How well do first-principles methods describe elpasolite Na2LiAlH6?

Density
- calculated, r2SCAN+rVV10: 1.49 g/cm³
- calculated, DFT (r2SCAN): 1.47 g/cm³
- calculated, hybrid DFT (HSE06): 1.47 g/cm³
- calculated, DFT (PBE): 1.44 g/cm³
- calculated, DFT (PBEsol): 1.479 g/cm³
- lab: 1.405 g/cm³

Lattice constant a
- calculated, DFT (PBEsol): 7.281 Å
- calculated, DFT (r2SCAN): 7.264 Å
- lab: 7.406 Å (cubic elpasolite, powder, synchrotron XRD)